Calculated properties

CrI2Cl, sheet | WC (remark: doubtful: it includes the strain energy of another functional's geometry) | mixing enthalpy ΔH_mix with respect to CrCl3 and CrI3 in the same 2D structure: 18.27 meV atom⁻¹
RbSbF6 (R-3) | DFT-LDA (remark: doubtful: it includes the strain energy of another functional's geometry) | formation energy per atom: -2.56 eV per atom
ordered ZnSe0.5S0.25Te0.25 (Pm) | r²SCAN+D3(BJ) | transverse acoustic velocity vT in polycrystalline form: 2.401 km/s | ΘD (elastic): 281.9 K
ZrSiC2 (R3m), neutral C-on-Si antisite (CSi), supercell size: 28 atoms, reference: pure elements | DFT-LDA (remark: doubtful: it includes the strain energy of another functional's geometry) | defect formation energy: 5.34 eV
rutile WO2, (001) face, 5.3 Å slab | DFT (PBEsol) | vacuum work function: 3.85 eV [experiment: WO2 (P21/c): work function 4.95 eV]
EuTe (Fm-3m), (001) face, 15.9 Å slab | DFT (PBE) (remark: doubtful: it includes the strain energy of another functional's geometry) | E_surf: 0.23 J m⁻²
Pb3SnGe4 (Amm2) | DFT (PBE) | average DOS within approximately ±0.4 eV of the Fermi level: 0.178 states/eV per atom | highest zone-center phonon frequency of the computed cell: 194.9 cm⁻¹
TiSn2S3Se3 (P3m1), neutral O interstitial, 36-atom cell, from the pure elements | r2SCAN meta-GGA (remark: doubtful: it includes the strain energy of another functional's geometry) | defect formation energy: -0.36 eV
ZrHfC (Pmn2_1), (100) face, 8.3 Å slab | r2SCAN meta-GGA | calculated band gap: 0.00 eV
rosiaite (PbSb2O6) | DFT (PBEsol) | calculated band gap: 1.83 eV [experiment: band gap 3.54 eV (powder, UV-vis diffuse reflectance)]
LiPd2Cu (Fm-3m), (110) surface, 4.2 Å film | DFT (PBEsol) (remark: doubtful) | average DOS within approximately ±0.2 eV of the Fermi level: 0.601 states/eV per atom
ordered WS0.25Se1.75 (P3m1), substitutional In on the W site (InW) (site 1 of 4), on 1 of 12 sublattice sites | r²SCAN+rVV10 (remark: doubtful: the moment doesn't fit the electron count, so bands are partly filled on this k-mesh) | total magnetic moment per cell: 0.750 μB | maximum spin magnetic moment on a single atom: 0.222 μB
BiIn2F (P4/nmm), substitutional Se on the Bi site (SeBi), doped with 25% selenium | PBE+D3(BJ) (remark: doubtful) | average DOS within approximately ±0.4 eV of the Fermi level: 0.270 states/eV per atom
tetragonal InLiO2, (100) face, 6.5 Å slab | PBE+rVV10L (remark: doubtful: it includes the strain energy of another functional's geometry) | E_surf: 0.82 J m⁻²
PdSeS (P2_1/c), neutral Se-site vacancy (VSe), 24-atom supercell | DFT (PBEsol) | average outward displacement of the defect's nearest neighbors: -0.171 Å | largest atomic shift in the host crystal: 0.535 Å
VTaC (P3m1) | DFT (PBEsol) | lowest zone-center optical phonon frequency (negative if imaginary): 183.9 cm⁻¹
YScInN3 (P3m1) | r2SCAN meta-GGA | calculated band gap: 1.58 eV
AlYLiSi2 (Imm2) | DFT (PBE) | length of lattice vector a: 4.029 Å | unit-cell edge length b: 5.554 Å | c lattice constant: 8.560 Å
Y2Sc3AlN6 (Cm) | DFT (PBE) | average electron effective mass: 0.23 m_0
CuIrBeLi (F-43m), substitutional Pt on the Cu site (PtCu), on 1 of 8 sublattice sites | RPBE | average DOS within approximately ±0.4 eV of the Fermi level: 0.294 states/eV per atom
WGe2 (I4/mmm), (001) face, 16.6 Å slab | DFT (PBEsol) (remark: doubtful: it includes the strain energy of another functional's geometry) | E_surf: 1.84 J m⁻²
ScMg (R-3m), neutral interstitial Mg (Mg(i)), 32-atom cell, Sc-rich growth conditions | PET-OMat-S (machine-learned potential) | defect formation energy: 1.84 eV
Al6FeMo (C2/m), (010) face, 7.3 Å slab | DFT (PBEsol) (remark: doubtful) | vacuum work function: 4.47 eV
GeSe, substitutional Al on the Ge site (AlGe) in a sheet, doped with 5.56% aluminum | PW91 | calculated largest energy gap near the Fermi level: 0.666 eV | calculated energy of the lowest unoccupied state relative to the highest occupied state: 0.000 eV
Zr8C3N5 (Cm), substitutional Si on the C site (SiC) (site 2 of 3), on 1 of 9 sublattice sites | DFT (PBEsol) | substitutional energy: 3.27 eV
PtIrSi2 (Pmc2_1) | DFT (PBEsol) | lowest zone-center optical phonon frequency (negative if imaginary): 63.58 cm⁻¹
Mo2WTa2 (Cm), (010) face, 9.1 Å slab | EAM (force field) | E_surf: 2.20 J m⁻²
chalcopyrite MgSiAs2 (I-42d), (110) surface, 10.5 Å film | HSEsol | calculated direct band gap: 1.544 eV [experiment: bulk MgSiAs2 (I-42d): optical gap 1.83 eV (at an unstated temperature)]
HfZr (R-3m), Sc substituting for Hf, 25% Sc | rVV10 | average DOS within approximately ±0.4 eV of the Fermi level: 1.519 states/eV per atom
GeH (P-3m1), sheet, thickness of 2 layers | rev-vdW-DF2 | average electron effective mass: 0.04 m_0
Ti3CN2 (I4/mmm), neutral C-site vacancy (VC), 30-atom supercell | r2SCAN meta-GGA | average DOS within approximately ±0.4 eV of the Fermi level: 0.384 states/eV per atom
Na6S2O8FCl (Fm-3m), neutral S-site vacancy (VS), supercell size: 36 atoms, reference: pure elements | PBE+D3 (remark: doubtful: it includes the strain energy of another functional's geometry) | defect formation energy: 12.82 eV